Compound; Space group; Case; Theory; Remark; Result; observed
hexagonal ScPt5; P6/mmm; -; MACE-MPA-0 (machine-learned potential); -; heat of formation -0.50 eV/atom; -
monoclinic Zr2Sn6S11BrTe4; Cm; -; SCAN+rVV10; -; D(E) averaged from about 0.4 eV below to about 0.4 eV above EF 0.224 states/eV per atom; -
monoclinic Ca2Pt2In3Ga; Cm; substitutional Ta on the Ca site (Ta_Ca) (next to 3 Ga, 7 In and 3 Pt), 1 out of 8; HSE03; -; D(E) averaged from about 0.4 eV below to about 0.4 eV above EF 0.362 states/eV per atom; -
trigonal BeCdHgS3; P3m1; neutral S on the Hg site (S_Hg), 24 atoms per supercell; r2SCAN; -; "total spin moment per cell 1.998 Bohr magnetons; maximum spin magnetic moment on a single atom 0.634 Bohr magnetons"; -
rhombohedral KZn2BO3Br2; R32; -; HSE06; -; "theoretical maximum gap around the Fermi energy 5.429 eV; theoretical E_LUMO − E_HOMO 5.429 eV"; optical gap 5.93 eV (UV absorption)
monoclinic Ba2CaNbO6 (010) surface; C2/m; 5.9 Å thick film; PBEsol; -; D(E) averaged from about 0.2 eV below to about 0.2 eV above EF 0.923 states/eV per atom; -
rhombohedral Mg4AuSn; R-3m; neutral O interstitial (O_i), 24-atom host supercell, chemical potentials taken from the elemental phases; HSE06; doubtful: it includes the strain energy of another functional's geometry; defect formation energy -2.55 eV; -
orthorhombic Sc3FeC3; Cmcm; neutral missing Fe atom (v_Fe), 28-atom host supercell, chemical potentials taken from the elemental phases; r2SCAN; doubtful: it includes the strain energy of another functional's geometry; defect formation energy 4.29 eV; -
monoclinic LiTlCl4; C2/m; 2D form, 1 monolayer; HSE06+D3; -; electron effective mass m* 0.60 m0; -
hexagonal LaZnSi; P6_3/mmc; -; PBEsol; -; "D(E) averaged from about 0.2 eV below to about 0.2 eV above EF 0.753 states/eV per atom; Voigt–Reuss–Hill shear modulus 61.45 GPa; Young's modulus (Voigt–Reuss–Hill average) 148.3 GPa; single-crystal elastic constant C11 182.3 GPa; single-crystal elastic constant C12 44.21 GPa; single-crystal elastic constant C13 48.37 GPa"; -
tetragonal SrRuFeGe2 (100) surface; I-4m2; 4.1 Å thick film; r2SCAN; -; net magnetization 0.62 μB/atom; -
rhombohedral LiLa2FeO6; R-3; substitutional Al on the O site (Al_O), 1 out of 24; HISS; not the ground state; "theoretical maximum gap around the Fermi energy 2.578 eV; theoretical E_LUMO − E_HOMO 2.578 eV; total spin moment per cell 17 Bohr magnetons; maximum spin magnetic moment on a single atom 4.128 Bohr magnetons"; -
cubic Rb2NaHgF6; Fm-3m; substitutional In on the Hg site (In_Hg), 1 out of 4; r2SCAN; doubtful: the average over energy may be far from the value at the Fermi level itself, and can even change the other way; D(E) averaged from about 0.4 eV below to about 0.4 eV above EF 0.390 states/eV per atom; -
trigonal HfTi3Zr4O4; P3m1; -; PBEsol+U; -; D(E) averaged from about 0.4 eV below to about 0.4 eV above EF 0.383 states/eV per atom; -
orthorhombic Ca2CoCuN2; Pmmm; substitutional Ir on the Co site (Ir_Co), 1 out of 4; PET-OMat-S (machine-learned potential); -; substitution energy -0.10 eV; -
monoclinic Pd4Cu3Sn2 (100) surface; C2/m; 8.0 Å thick film; PBEsol; -; work function Φ 4.51 eV; -
Sn2SiGeN4; Cm; -; AFQMC; -; cohesion energy 4.650 eV/atom; -
orthorhombic Ca2Cu3O5; Cmmm; -; PBEsol; -; ΘD (elastic) 476.0 K; -
alpha-TiAu; -; substitutional Al on the Ti site (Al_Ti), 1 out of 16; HSE06; -; D(E) averaged from about 0.4 eV below to about 0.4 eV above EF 0.403 states/eV per atom; -
trigonal Ta10Ge7; P-31m; substitutional Sn on the Ge site (Sn_Ge) (6-fold site), 1 out of 14; r²SCAN+SOC; -; D(E) averaged from about 0.4 eV below to about 0.4 eV above EF 0.450 states/eV per atom; -
orthorhombic KInSe (110) surface; Cmcm; 11.8 Å thick film; HSE06; -; electron affinity 3.67 eV; -
Au2Ga2Sn; P63/mmc; -; PBEsol; -; D(E) averaged from about 0.2 eV below to about 0.2 eV above EF 0.349 states/eV per atom; -
tetragonal Co2HfSi2; I4/mmm; substitutional Pt on the Co site (Pt_Co), 1 out of 10; r2SCAN; -; D(E) averaged from about 0.4 eV below to about 0.4 eV above EF 0.480 states/eV per atom; -
orthorhombic BrCl; Cmcm; -; rev-vdW-DF2; -; bulk modulus B 12 GPa; -
monoclinic Cu2ZrSSeTe; C2/m; -; PET-OMAD-S+D3(BJ) (machine-learned potential); -; bulk modulus B 51 GPa; -
TaCo2Al5; P2/m; -; r²SCAN+rVV10; -; volume per atom 13.9 Å³ per atom; -
cubic MgRuIrGe; F-43m; neutral Ir on the Ru site (Ir_Ru), 32-atom host supercell, chemical potentials taken from the elemental phases; PET-OMAD-S (machine-learned potential); -; defect formation energy -0.29 eV; -
InGa4As3Sb2; R3m; Ge substituting for Ga (next to 3 As and 1 Sb), 1 in 12; PET-OMAD-S (machine-learned potential); -; substitution energy 0.89 eV; -
tetragonal Mg3PtAu2; P4/mmm; -; HSE06; -; theoretical energy band gap 0.00 eV; -
rhombohedral Sn6GeSi3; R3m; neutral missing Sn atom (v_Sn) (site 1 of 6), 30-atom host supercell, chemical potentials taken from the elemental phases; r2SCAN; doubtful: a label or description may not fit the structure that was computed; defect formation energy 2.79 eV; -
ZrNb3CN3; P3m1; -; PBEsol; -; "single-crystal elastic constant C33 601.6 GPa; single-crystal elastic constant C44 137.1 GPa; ν (Hill average) 0.274; longitudinal sound velocity vl (polycrystalline) 8.110 km s⁻¹; transverse acoustic velocity vT in polycrystalline form 4.522 km s⁻¹; ΘD (elastic) 676.7 K"; -
Rb2SnZn2Te4; C2/m; (010) surface, 8.9 Å film; r2SCAN; -; electron affinity 2.79 eV; -